compound	symmetry	case	theory	remark	volume [Å³/atom]	experimental value
Co2NiGe	P4/mmm	-	MACE-MPA-0 (machine-learned potential)	doubtful: it relaxed to a cell whose proportions differ from the given one's by over 8%	11	-
TiCoNiAl	P4/nmm	-	PBEsol	-	12	-
rhombohedral Ga$_3$Al$_5$P$_7$As	#160	-	HSE06	-	21	-
α2-Ti$_3$Al	-	+1% biaxial strain parallel to (11$\bar{2}$0)	EAM (force field)	-	17	unstrained Ti3Al (P63/mmc): volume = 16.72 Å³/atom (300 K, diffraction)
rhombohedral HgInAsS	#160	-	SOGGA	-	27	-
HfTaTi2O8	C2/m	+3% biaxial strain in the (001) plane	r2SCAN	-	12	-
hexagonal yttrium fluoride YF$_3$	#194	-	r2SCAN	-	12	YF3 (Pnma): volume = 11.95 Å³/atom (diffraction)
tetragonal scandium silver copper fluoride ScAgCu$_2$F$_8$	#82	+3.6% biaxial strain parallel to (001)	r2SCAN	-	12	-
1T-NbS$_2$	-	-2.4% [1$\bar{1}$00] uniaxial strain	GFN1-xTB (tight binding)	-	15	-
tetragonal sodium aluminum fluoride Na$_3$AlF$_6$	#139	-	MACE-MPA-0 (machine-learned potential)	-	15	Na3AlF6 (P21/c): volume = 11.79 Å³/atom (295 K, diffraction)
tetragonal Pt-Co-Cu-Al compound Pt$_4$CoCuAl$_6$	#139	-	r2SCAN	-	14	-
Fe2CoGe	F-43m	-1% biaxial strain in the (110) plane	MACE-MPA-0 (machine-learned potential)	-	12	-
C8H6N2O2S4	P-1	at 3 GPa	HSE06+D3	-	11	C8H6N2O2S4 (P-1) at ambient pressure: volume = 12.81 Å³/atom (298 K, diffraction)
FrKLiAuTe2	P3m1	-	BEEF-vdW	-	37	-
Zr3C4	Immm	-	PET-OMat-S (machine-learned potential)	-	12	-
Ba4Fe	Pm-3m	-	HISS	-	56	-
AlB2-type HfB2	P6/mmm	-	PET-OMAD-S (machine-learned potential)	-	10	volume = 9.90 Å³/atom (diffraction)
tetragonal Bi$_2$HfN$_2$S$_2$	#139	-	PBEsol	-	18	-
Zr4TiMg5	P4/mmm	-	PBEsol	-	21	-
L12 Pt$_3$Al	-	-1.6% biaxial strain parallel to (110)	r2SCAN	-	14	-
monoclinic barium rhodium phosphide Ba$_4$RhP	#12	+1.6% biaxial strain parallel to (001)	r2SCAN	-	49	-
hexagonal Hf-Pd-Al compound Hf$_3$Pd$_2$Al$_3$	#189	-3% [1$\bar{1}$00] uniaxial strain	PET-MAD-S 1.6 (machine-learned potential)	-	18	-
Ge	Im-3m	-	HSE06	-	19	Ge (Fd-3m): volume = 22.63 Å³/atom (diffraction)
β-As$_2$Te$_3$	-	+1.5% biaxial strain parallel to (0001)	PET-OMat-S+D3(BJ) (machine-learned potential)	-	27	unstrained As2Te3 (C2/m): volume = 28.25 Å³/atom (diffraction)
CO2-III	Cmce	at 2 GPa	rev-vdW-DF2	-	12	CO2 (Pa-3) at ambient pressure: volume = 14.82 Å³/atom (150 K, diffraction)
cubic Ir-Ru compound IrRu$_7$	#225	-	r2SCAN	-	14	-
Ca6SnSiO2	P4/mmm	+2.4% biaxial strain in the (110) plane	SevenNet-l3i5 (machine-learned potential)	-	23	-
Bi2Te3	R-3m	at 3 GPa	r2SCAN	-	32	Bi2Te3 (R-3m) at ambient pressure: volume = 33.95 Å³/atom (diffraction)
tetragonal nickel boride Ni$_3$B	#121	-	MACE-MPA-0 (machine-learned potential)	-	9	Ni3B (Pnma): volume = 9.48 Å³/atom (293 K, diffraction)
tetragonal Ru-Ni-Al compound RuNi$_2$Al$_3$	#123	-	r2SCAN	-	12	-
hexagonal Mn-Ni-Ga compound MnNi$_6$Ga	#187	-	MACE-MPA-0 (machine-learned potential)	-	11	-
orthorhombic Li$_2$CdSiSe$_2$Te$_2$	#42	-	r2SCAN50	-	26	-